Simulation summary

In experiments on unstrained Ag (Fm-3m), the plasma energy is 9.12 eV (Drude model). hcp Ag in P63/mmc (+3% uniaxial strain along [1-100], other dimensions held) was studied in PBE+rVV10L, where its density of states within about 0.2 eV of the Fermi level equals 0.289 states/eV per atom, its mean Fermi velocity equals 12.96 10⁵ m/s, its Drude plasma energy (mean over directions) equals 8.951 eV and its resistivity times mean free path, ρλ (mean over directions) equals 8.477 10⁻¹⁶ Ω m².

When RbI (Fm-3m) is measured, the Poisson's ratio is 0.303 (isotropic average of measured elastic constants), the longitudinal speed of sound is 2.24 km/s (B1, polycrystal), the transverse speed of sound is 1.198 km/s (298 K) and the Debye temperature is 106 K (NaCl type, calorimetric). Within DFT-LDA, rock salt rubidium iodide in Fm-3m, no. 225 is found to have a Poisson's ratio (Hill average) of 0.314, a longitudinal speed of sound in a polycrystal of 2.425 km/s, a transverse speed of sound in a polycrystal of 1.263 km/s and an elastic Debye temperature of 118.5 K.

As measured, ScPd3 (Pm-3m) has a volume of 15.63 Å³/atom (diffraction). Within DFT-LDA, AuCu3-type ScPd<sub>3</sub> is found to have a volume of 14.9 Å³ per atom.

Within DFT (PBE), C15 CaPd<sub>2</sub> in Fd-3m, no. 227 is found to have a density of states within about 0.2 eV of the Fermi level of 0.522 states/eV per atom.

TaWTi2 in Fm-3m was studied in r2SCAN meta-GGA, where its elastic constant C44 equals 42.37 GPa, its Poisson's ratio (Hill average) equals 0.417, its longitudinal speed of sound in a polycrystal equals 4.328 km/s, its transverse speed of sound in a polycrystal equals 1.631 km/s and its elastic Debye temperature equals 216.2 K.

Within DFT (PBEsol), TaWRuC in P-6m2, no. 187 is found to have a volume of 13.1 Å³ per atom.

InBPSb in R3m was studied in DFT (PBEsol), where its hole mass (harmonic mean over directions) equals 0.154 m_e, its shear modulus (Hill average) equals 46.49 GPa, its Young's modulus (Hill average) equals 116.1 GPa, its elastic constant C11 equals 141.9 GPa and its elastic constant C12 equals 40.95 GPa.

Experiment gives ScAl3 (Cu3Au type, Pm-3m) at ambient pressure a = 4.1 Å. Experiment gives ScAl3 (Pm-3m) at ambient pressure a density of 3.032 g/cm³ (X-ray density). L12 scandium trialuminide (at 5 GPa) was studied in DFT (PBEsol), where its lattice constant a equals 4.005 Å, its density equals 3.254 g/cm³, its mean distance to the nearest neighbour equals 2.832 Å, its shortest distance from Sc to its first shell of neighbours equals 2.832 Å, its longest distance from Sc to its first shell of neighbours equals 2.832 Å and its change in volume equals -4.822 %.

Within EAM (force field), TiTaW<sub>2</sub> in P4mm, no. 99 is found to have a lowest optical phonon at the zone centre (negative if imaginary) of 117.4 cm⁻¹.

Within MACE-MPA-0 (machine-learned potential), RuMoCSi in P3m1, no. 156 is found to have a volume of 11.9 Å³ per atom.

CuRh in P-3m1, no. 164 (on the lattice of RuRh) was studied in WC+SOC, where its calculated band gap equals 0.00 eV.

Within PET-MAD-S 1.6+D3(BJ) (machine-learned potential), ZnGeN<sub>2</sub> (zinc germanium nitride) in R-3m, no. 166 (-2.4% biaxial strain in the (0001) plane) is found to have an energy relative to the unstrained cell of 20.64 meV/atom and a mean in-plane stress, positive in tension of -15.45 GPa.

In the lab, MgY (Pm-3m) shows a volume of 27.65 Å³/atom (diffraction). B2 MgY in Pm-3m was studied in DFT (PBEsol), where its volume equals 26.6 Å³ per atom.

Sr<sub>2</sub>ZnN<sub>2</sub> in I4/mmm, no. 139 (at 20 GPa) was studied in HSE06@PBE, where its calculated band gap equals 1.35 eV.

As measured, unstrained LaS (Fm-3m) has a volume of 24.24 Å³/atom (diffraction). Within PET-OMAD-S (machine-learned potential), NaCl-type lanthanum monosulfide (-2% biaxial strain in the (001) plane) is found to have a volume of 23.8 Å³ per atom.

Within DFT (PBEsol), MoSi<sub>3</sub>C<sub>4</sub> in P3m1, no. 156 is found to have a bulk modulus of 224 GPa.

WMoC in P3m1 was studied in PW91, where its density of states within about 0.2 eV of the Fermi level equals 0.466 states/eV per atom and its mean Fermi velocity equals 6.556 10⁵ m/s.

Within r2SCAN meta-GGA, LuAu2 in I4/mmm is found to have a resistivity from phonons at 300 K (in the basal plane) of 8.966 μΩ cm, a resistivity from phonons at 300 K (along c) of 7.190 μΩ cm, an electron-phonon coupling constant λ of 0.184 and an electrons' mean free path at 300 K of 19.80 nm.

When unstrained Cu2O (cuprite, Pn-3m) is measured, the highest zone-centre phonon is 605 cm⁻¹ (single crystal, infrared reflectance with Kramers-Kronig transformation). cuprite (cuprous oxide) (+1.5% uniaxial strain along [001]) was studied in PBE+D3 (remark: without LO-TO splitting), where its top optical phonon equals 652 cm⁻¹.

Within MS2, O3-NaRhO2 in R-3m (-4.5% biaxial strain in the (0001) plane, other dimensions held) is found to have a mean electron mass of 0.77 electron masses.

Experimentally, NbN (P-6m2) at ambient pressure has a volume of 10.44 Å³/atom (diffraction). Within DFT (PBE), WC-type niobium nitride (at 3 GPa) is found to have a volume of 10.9 Å³ per atom.

WNbGeSi3 in P4mm was studied in DFT (PBEsol), where its density equals 8.430 g/cm³, its mean distance to the nearest neighbour equals 2.634 Å, its lattice constant a equals 3.247 Å, its lattice constant c equals 8.103 Å and its mean distance from the Nb site to its 10 nearest neighbours equals 2.698 Å.

Experimentally, Ir (Fm-3m) has a product of resistivity and mean free path of 3.8 10⁻¹⁶ Ω m² (film, 295 K, by Fuchs' model, Fuchs-Sondheimer fit of resistivity against thickness). Within r2SCAN meta-GGA, Ir (iridium) (-1.5% biaxial strain in the (001) plane) is found to have a density of states within about 0.2 eV of the Fermi level of 0.845 states/eV per atom, a mean Fermi velocity of 8.476 10⁵ m/s, a Drude plasma energy (mean over directions) of 11.05 eV, a Drude plasma energy (in the basal plane) of 10.96 eV, a Drude plasma energy (along c) of 11.21 eV and a resistivity times mean free path, ρλ (mean over directions) of 3.653 10⁻¹⁶ Ω m².

Within DFT (PBEsol), TaCuNiAl in P4mm, no. 99 (remark: without LO-TO splitting) is found to have a top optical phonon of 309 cm⁻¹.

As measured, Pt (Fm-3m) has a bulk modulus of 277 GPa (fcc). Within DFT (PBEsol), Pt (platinum) is found to have a bulk modulus of 291 GPa.

Within DFT (PBEsol), CaMg<sub>2</sub>As<sub>2</sub> in P-3m1, no. 164 (at 2 GPa) is found to have a long-wavelength refractive index (mean over directions) of 3.022.

Cd<sub>4</sub>SeTe<sub>3</sub> in P-4m2, no. 115 was studied in PBEsol0, where its calculated smallest direct gap equals 1.889 eV.

In experiments on unstrained WC (P-6m2), the volume is 10.32 Å³/atom (diffraction). hexagonal WC in P-6m2 (-2.4% uniaxial strain along [0001]) was studied in r2SCAN meta-GGA, where its volume equals 10.3 Å³ per atom.

In experiments on Nb3Si (Pm-3n), a = 5.12 Å (A15, metastable, made by explosive compression). In experiments on Nb3Si (hexagonal), the density is 7.8 g/cm³. A15 Nb<sub>3</sub>Si was studied in DFT (PBEsol), where its density equals 7.869 g/cm³, its mean distance to the nearest neighbour equals 2.604 Å, its lattice constant a equals 5.059 Å and its mean distance from the Nb site to its 14 nearest neighbours equals 2.940 Å.

Within GFN1-xTB (tight binding), GeSi<sub>3</sub> in P-4m2, no. 115 (-0.8% biaxial strain in the (001) plane) is found to have an energy relative to the unstrained cell of 1.142 meV/atom and a mean in-plane stress, positive in tension of -1.024 GPa.

MgZnO<sub>2</sub> in P4/mmm, no. 123 (+4.5% shear strain between [001] and [100]) was studied in r2SCAN meta-GGA, where its mean electron mass equals 0.26 electron masses.

TaWAl4 in P4/mmm was studied in RPBE, where its density of states within about 0.2 eV of the Fermi level equals 0.808 states/eV per atom.